Calculated properties

| crystal | space group | system | theory | remark | result | experiment |
|---|---|---|---|---|---|---|
| orthorhombic Ba8AgP5 | P2221, #17 | - | r²SCAN+rVV10 | - | formation energy -1.16 eV atom⁻¹ | - |
| trigonal WO2F | P3121, #152 | - | DFT-r2SCAN | - | difference in %R between polarizations (λ = 555 nm) 25 points | - |
| tetragonal Sr4PtAs2 | I-42d, #122 | temperature: 900, bands: hse06, carriers: electrons, doping: 19 | phonons at Γ and the response to a field (r²SCAN+rVV10) | - | zero-frequency dielectric constant ε(0) given to AMSET 22.8; effective PO phonon energy ħω_PO 18 meV | - |
| orthorhombic OsIr | Pmma, #51 | - | DFT-r2SCAN | - | formation energy 0.03 eV atom⁻¹ | - |
| tetragonal MgBe3S4 | I-42m, #121 | - | DFT-r2SCAN | - | modulus of rigidity (G) 47 GPa; Young's modulus (Y) 120 GPa | - |
| trigonal HfW2O8 | P-3m1, #164 | start: r²SCAN, carriers: holes | G0W0@r²SCAN, with spin-orbit coupling where it matters, averaged at 300 K, over all directions | - | average hole effective mass (G0W0) 4.29 m_e | - |
| rhombohedral Na2Ca2N | R-3m, #166 | - | r²SCAN+rVV10, for the best-conducting or the mean polarisation | - | photon energy at which the interband ε2 reaches 1 for the best-conducting or the mean polarization 1.47 eV; lowest plasmon energy ħω_p (highest-conductivity or averaged polarization) 2.81 eV | - |
| hexagonal PtZr4N3 | P63/mmc, #194 | - | DFT-r2SCAN | - | modulus of rigidity (G) 94 GPa; Young's modulus (Y) 246 GPa | - |
| Ru3RhSb9Te3 | R3 | (11-20) surface | DFT-r2SCAN | - | surface energy γ 0.90 J/m^2 | - |
| orthorhombic K2AgAu2 | Cmce, #64 | - | r²SCAN+rVV10 | - | modulus of rigidity (G) 17 GPa; Young's modulus (Y) 44 GPa | - |
| Cu2MgTe2 | P-3m1 | - | DFT-r2SCAN | - | V/N 21.8 Å³ per atom | - |
| tetragonal CaRh2As2(103) slab | I4/mmm, #139 | - | DFT-r2SCAN | - | surface energy γ 0.54 J/m^2 | - |
| marcasite-type RuTe2 | - | gap: G0W0, wavelength: 365, period: 100, width: 30, height: 150 | Meep, on r²SCAN with the gap of G0W0@r²SCAN | - | wire-grid polarizer extinction ratio at 365 nm 50.1 dB; TM transmittance of the wire-grid polarizer at 365 nm 59 % | - |
| orthorhombic Ta5Mo4B2 | Cmmm, #65 | - | DFT-r2SCAN | - | magnetization M 0.00 μB per atom | - |
| tetragonal Fe2PdF6 | P42/mnm, #136 | temperature: 300, grain: 50 | r²SCAN+U | without scattering by spins | maximum directional κL at 300 K from the r2SCAN+U phonon Boltzmann transport equation 7.16 W/m·K; κl,avg (300 K, isotopically pure, BTE, r²SCAN+U) 6.01 W/m·K; lattice thermal conductivity along the a axis at 300 K from the Boltzmann transport equation with r2SCAN+U 5.38 W/m·K; lattice contribution to the thermal conductivity along b at 300 K (Peierls–Boltzmann equation, r2SCAN with a Hubbard U correction) 5.38 W/m·K; κph ∥ c (300 K, BTE, r2SCAN with Hubbard U) 7.16 W/m·K | - |
| K5Se3 | I4/m | - | r²SCAN+rVV10 | - | magnetization M 0.00 μB per atom | - |
| rhombohedral Fe4Ge | R-3m, #166 | - | DFT-r2SCAN | - | mass per unit volume 8.18 g/cm^3; E_compound − E_competing phases 4 meV per atom; density of states at the Fermi level 0.41 per eV per atom | - |
| Ba5SrFe4Ga2Si3O21 | P2 | - | r²SCAN+U | - | E_compound − E_competing phases 31 meV per atom | - |
| tetragonal Sc5SiS4 | I4/m, #87 | spin-orbit: if heavy | phonons alone in r²SCAN, at 300 K | - | r2SCAN electron-phonon resistivity at 300 K, SOC-corrected where applicable 22.01 micro-ohm cm; electron MFP at 300 K (r²SCAN, incl. SOC correction if any) 6.5 nm | - |
| monoclinic TaOBr2 | C2/m, #12 | temperature: 300, mass of: O, mass: 4.0 | Boltzmann equation in r²SCAN+rVV10, with O's mass set to 4 | - | average lattice thermal conductivity at 300 K (BTE, r2SCAN) with the atomic mass of one element changed 12.36 W/m·K; largest eigenvalue of κ_lat (r2SCAN, phonon BTE, T = 300 K, one element's mass altered) 21.70 W/m·K; smallest principal component of the lattice thermal conductivity tensor at 300 K from the Boltzmann transport equation with r²SCAN and a modified mass for one element 0.89 W/m·K; r2SCAN-BTE phonon thermal conductivity anisotropy factor (highest/lowest direction) at 300 K after changing the atomic mass of one element 24.51; isotopically pure average lattice thermal conductivity at 300 K (r2SCAN, BTE, one element's mass changed) 12.45 W/m·K; average frequency-normalised phonon broadening at 300 K from Boltzmann transport in r2SCAN with a modified mass for one element 1.30 % | - |
| orthorhombic YAlSe2S(210) slab | Pnma, #62 | - | r²SCAN+rVV10 | perhaps lowered by a distortion | surface energy γ 0.78 J/m^2 | - |
| Cs2CuVO5 | P21/m | - | r²SCANh | - | theoretical energy gap 1.62 eV | - |
| rhombohedral FeTiN2 | R-3m, #166 | - | DFT-r2SCAN | - | compression modulus 259 GPa | - |
| Mg6B14O25NI | F23 | no spin | r²SCAN+U | - | formation energy -2.69 eV atom⁻¹ | - |
| orthorhombic ScHf2TiN4 | Cmmm, #65 | spin-orbit: if heavy | the bands' velocities (r²SCAN, with PBEsol's spin-orbit correction) | - | unscreened plasma frequency (r2SCAN, spin-orbit corrected where applicable) 6.26 eV | - |
| cubic CaAu5(211) slab | F-43m, #216 | - | DFT-r2SCAN | - | surface energy γ 0.92 J/m^2 | - |
| orthorhombic FeGeS | Pmn21, #31 | - | DFT-r2SCAN | - | formation energy -0.20 eV atom⁻¹ | - |
| monoclinic Y2ThRu6 | C2/c, #15 | - | DFT-r2SCAN | - | density of states at the Fermi level 0.886 per eV per atom | - |
| LiH | P63/mmc | - | DFT-r2SCAN | - | ε∞ (r2SCAN) 3.25 | LiH (Fm-3m): electronic permittivity = 3.61 |
| orthorhombic PNS | P212121, #19 | - | r²SCAN+D4 | - | compression modulus 37 GPa | - |
| trigonal HfNb3C4 | P-3m1, #164 | - | DFT-r2SCAN | - | V/N 11.5 Å³ per atom | - |
| orthorhombic Cu2O3 | Fdd2, #43 | - | DFT-r2SCAN | - | mass per unit volume 5.93 g/cm^3; E_compound − E_competing phases 73 meV per atom; E_coh 3.81 eV atom⁻¹ | - |